DFT results

TM run on GaAlPN [Pmm2, orthorhombic] (remark: doubtful: the cell isn't fully relaxed) finished: volume = 15.0 Å³/atom
PBEsol run on β-MgAgSb, +2.25% biaxial strain in the (100) plane finished: volume = 22.2 Å³/atom; vs observed: unstrained MgAgSb (I-4c2): volume = 22.27 Å³/atom (diffraction)
PET-OMAD-S (machine-learned potential) run on Sr2YAgSe4 [P2/m, monoclinic], at 4 GPa finished: volume = 24.6 Å³/atom
r²SCAN run on Na2SnCl6 [P-31m, trigonal] finished: volume = 25.2 Å³/atom
MS-B86bl run on Nb3TiRh2 [P4mm] finished: volume = 16.3 Å³/atom
HSE06 run on Sc2InN3 [P-3m1], at 8 GPa finished: volume = 11.3 Å³/atom
r2SCAN+D4 run on ordered Mg0.2Cd0.8S [I-4, tetragonal] finished: volume = 24.5 Å³/atom
PBEsol run on C [Fd-3m, cubic] finished: volume = 5.6 Å³/atom; vs observed: volume = 5.67 Å³/atom (diffraction)
LDA run on Mg5S3SeTe [Imm2, orthorhombic], at 1 GPa finished: volume = 24.5 Å³/atom
SevenNet-0 (machine-learned potential) run on In4P3N [Cm] finished: volume = 23.7 Å³/atom
r²SCAN run on Ca2Ta2O7 [C2/m, monoclinic] finished: volume = 16.0 Å³/atom; vs observed: Ca2Ta2O7 (Fd-3m): volume = 12.67 Å³/atom (diffraction)
LDA run on ZnAl2O4 spinel finished: volume = 9.2 Å³/atom; vs observed: volume = 9.46 Å³/atom (diffraction)